First-principles data

| crystal | symmetry | measured | method | remark | result |
|---|---|---|---|---|---|
| tetragonal La2CoIr3As4 | P-4m2 | - | DFT (r2SCAN) | - | plasma frequency 2.41 eV; rms Fermi velocity 3.04 ×10⁵ m/s; resistivity times mean free path 29.6 ×10⁻¹⁶ Ω m²; lowest plasma frequency 2.10 eV; highest plasma frequency 2.55 eV; resistivity times mean free path along best axis 27.4 ×10⁻¹⁶ Ω m² |
| orthorhombic Mg3Pd2Ga9 | Immm | - | DFT (r2SCAN) | - | volume 17 Å³/atom |
| triclinic C18H19NO | P-1 | - | hybrid DFT (HSE06) | - | computed least direct gap 4.11 eV; computed band gap with spin-orbit coupling 4.09 eV |
| tetragonal MgIrGa5 | P4/mmm | - | DFT (r2SCAN) | - | width of hyperbolic range 0.00 eV; mean interband ε2 from 800 to 2500 nm 41 |
| Mg2Pd8As | P4/mmm | - | DFT (r2SCAN) | - | electrons per atom (filled shells, Pd 4d) 9.4; band centre from the Fermi level (filled shells, Pd 4d) -2.62 eV; electrons per atom (filled shells, As 4s) 1.6; band centre from the Fermi level (filled shells, As 4s) -12.23 eV; electrons per atom (filled shells, As 4p) 3.4; band centre from the Fermi level (filled shells, As 4p) -4.90 eV |
| monoclinic Y4Sb2AsTe | P2/m | - | r2SCAN+rVV10 | - | colour CIELAB (L*) 66; colour CIELAB (a*) -1; colour CIELAB (b*) 0.00; colour CIELAB (C*) 1 |
| tetragonal Sr2PdGa3Al4 | P-4m2 | - | DFT (r2SCAN) | - | computed band gap 0.0 eV |
| orthorhombic Ti4NiSi4 | Pnma | - | DFT (r2SCAN) | - | volume 14 Å³/atom |
| trigonal KCdPaCl6 | P-31c | - | r2SCAN+rVV10 | - | mean Bader charge (K) 0.86 e; mean Bader charge (Cd) 0.85 e; mean Bader charge (Pa) 2.44 e; mean Bader charge (Cl) -0.69 e |
| tetragonal MgAu7Al2 | I4/mmm | - | DFT (r2SCAN) | - | mean interband ε2 from 800 to 2500 nm 46 |
| monoclinic CsCaTiF6 | C2/m | - | hybrid DFT (HSE06) | - | sizes of the largest moments within atomic spheres (Ti) 0.72 μB |
| orthorhombic Ca2PuO4 | Pbam | - | r2SCAN+U | - | electrons per atom (filled shells, Pu 6d) 1.5; band centre from the valence band top (filled shells, Pu 6d) -3.59 eV; electrons per atom (filled shells, Pu 5f) 4.8; band centre from the valence band top (filled shells, Pu 5f) -1.14 eV; electrons per atom (filled shells, O 2p) 5.0; band centre from the valence band top (filled shells, O 2p) -2.78 eV |
| cubic Sr6Bi2NS | Fm-3m | - | r2SCAN+rVV10 | - | density 5.18 g/cm³ |
| ZrV2 | P63/mmc | ZrV2 (Fd-3m): density = 6.4 g/cm³ | DFT (r2SCAN) | elastically unstable | density 6.28 g/cm³ |
| TlCrO4 | Pnma | - | DFT (r2SCAN) | - | electron mass (along b) 1.4 m_e; electron mass (along a) 13 m_e; electron mass (along c) 23 m_e |
| triclinic PdSi3P2 | P1 | - | DFT (r2SCAN) | - | electron effective mass 0.21 m_e |
| orthorhombic Hg2Zn2O2(SeO4)2·H2O | Pbcm | volume = 12.47 Å³/atom (diffraction) | DFT (r2SCAN) | - | volume 13 Å³/atom |
| CoTe2O5 | Pbcn | - | r2SCAN+U shifted to the HSE06 gap | - | refractive index at 589 nm (along a) 2.19; refractive index at 589 nm (along b) 2.23; refractive index at 589 nm (along c) 2.25 |
| C32H22Cd2N6O14 | P-1 | - | hybrid DFT (HSE06) | - | computed band gap 3.4 eV |
| trigonal GdCrTeO6 | P-31c | - | r2SCAN+U | - | elastic constant (C11) 293 GPa; elastic constant (C12) 131 GPa; elastic constant (C13) 105 GPa; elastic constant (C33) 194 GPa; elastic constant (C44) 81.6 GPa; elastic constant (C15) 23.8 GPa |
| orthorhombic BiO(NO3) (bismuthyl nitrate) | Aem2 | - | r2SCAN+rVV10 | - | bulk modulus 41 GPa |
| Rb3Bi2PuS6 | C2/m | - | r2SCAN+rVV10 | - | mean Bader charge (Rb) 0.80 e; mean Bader charge (Bi) 1.38 e; mean Bader charge (Pu) 1.83 e; mean Bader charge (S) -1.16 e |
| orthorhombic FeAsO4 (ferric arsenate) | Imma | - | r2SCAN+U | - | gap slope with pressure 2.1 meV/GPa; computed gap slope with log volume -0.19 eV; computed least direct gap slope with log volume -0.17 eV; log moment slope with log volume 0.07; hydrostatic bulk modulus 93.7 GPa |
| CsHgPo | Immm | - | r2SCAN+rVV10 | - | mean Bader basin volume (Cs) 39.1 Å³; mean Bader basin volume (Hg) 34.0 Å³; mean Bader basin volume (Po) 52.6 Å³ |